Simulation summary

Q: What does RPBE give for cubic nickel (Ni) (#225)?
A: The electronic DOS in a window of about ±0.2 eV centered on the Fermi energy is 1.614 states/eV per atom, the mean carrier speed at the Fermi energy is 2.947 10⁵ m/s, the spin polarisation in the vicinity of the Fermi level is -79.49 % and the highest spin magnetic moment among all atomic sites is 0.639 μ_B.
Measurements on Ni (Fm-3m) find an ordered moment of 0.6 μB (for Ni, reduced to saturation at 0 K).